At the HISS level, Mg4Pt3AuGa2 (C2) shows a calculated energy band gap of 0.00 eV.

According to HSE, V6AgNi intermetallic (Pm-3) (remark: without LO-TO splitting) has a maximum zone-center phonon frequency (no LO-TO splitting) of 295 cm-1.

At the GGA-PBEsol level, Ca2MgSbAs (Cmc2_1) shows a lowest optical phonon frequency at Γ (imaginary shown as negative) of 68.29 cm-1.

In experiments on InGa3N4 (alloy, P63mc), the band gap is 2.55 eV (film, 105 nm, 295 K, optical transmission). According to r²SCAN, InGa3N4 (Amm2) (+2% biaxial strain in the (001) plane, other dimensions held) has a calculated smallest valence-to-conduction band gap at the same k-point of 0.983 eV.

At the r2SCAN+D3(BJ)-ATM level, Zn2Sn2GeO8 (C2) (remark: doubtful) shows a harmonic mean of the directional hole effective masses of 1.785 m0.

Experiment gives CuC2N3 (Cmcm) a = 3.563, b = 6.111, c = 15.259 Å (293 K, powder X-ray diffraction, on the paper's own axes). At the HSE06+D3 level, copper(I) dicyanamide (Cmcm) (biaxially strained by +1% in the (010) plane) shows a unit-cell parameter a of 3.613 Å, a b-axis lattice constant of 6.157 Å, a unit cell dimension c of 15.79 Å, a ρ of 2.451 g/cm^3, an average nearest-neighbor distance of 1.290 Å and a smallest first-neighbour distance of copper of 1.809 Å.

At the r2SCAN-L level, KGeO3 (P4mm) shows an average volume per atom of 14.1 Å3/atom.

At the HSE level, ZrNbV4 intermetallic (F-43m) (in the TaNbV4 lattice) shows an average DOS within approximately ±0.2 eV of the Fermi level of 1.381 states/eV per atom.

According to HSE, BaAu intermetallic (P6_3/mmc) has a C33 of 18.54 GPa, a C44 of 3.97 GPa, a highest Γ-point phonon frequency of the simulation cell of 103.7 cm-1, a ν_H of 0.337, a longitudinal wave velocity of the polycrystalline aggregate of 2.040 km/s and a transverse elastic wave velocity in the polycrystal of 1.012 km/s.

At the GGA-PBEsol level, Hf2GaC (hafnium gallium carbide) (P6_3/mmc) shows a C33 of 266.6 GPa, a C44 of 104.0 GPa, a ν_H of 0.207, a longitudinal wave velocity of the polycrystalline aggregate of 5.074 km/s, a transverse elastic wave velocity in the polycrystal of 3.083 km/s and a θ_D from elastic constants of 403.1 K.

At the GGA-PBEsol level, PdAuIn2 intermetallic (P-3m1) shows an average DOS within approximately ±0.2 eV of the Fermi level of 0.406 states/eV per atom, an average electron speed at the Fermi level of 9.435 10⁵ m/s, a G_VRH of 15.50 GPa, an E_Hill of 44.21 GPa, a C11 of 104.7 GPa and a C12 of 99.66 GPa.

According to r²SCAN, Ga2Al4N5P (P3m1) (under biaxial strain of +2.25% in the (11-20) plane, other dimensions fixed) has an average nearest-neighbor distance of 1.963 Å, a smallest first-neighbour distance of nitrogen of 1.918 Å and a longest center-to-vertex distance in the N coordination polyhedron of 2.007 Å.

At the GGA-PBEsol level, BeZn3Se4 (beryllium zinc selenide) (Pm) shows an average volume per atom of 20.9 Å3/atom.

According to GFN1-xTB (tight binding), WPt3S8 (tungsten platinum sulfide) (P-3m1) (remark: doubtful: it relaxed to a cell whose proportions differ from the given one's by over 8%) has a lowest optical phonon frequency at Γ (imaginary shown as negative) of -26.82 cm-1.

At the r²SCAN level, LuYO3 (lutetium yttrium oxide) (P2_1/m) shows a ρ of 6.442 g/cm^3, an average nearest-neighbor distance of 2.165 Å, a unit-cell parameter a of 5.430 Å, a b-axis lattice constant of 3.702 Å, a unit cell dimension c of 8.044 Å and a conventional unit cell angle β of 96.16 °.

At the GGA-PBEsol level, HfTiCu intermetallic (I4mm) (remark: without LO-TO splitting) shows a maximum zone-center phonon frequency (no LO-TO splitting) of 246 cm-1.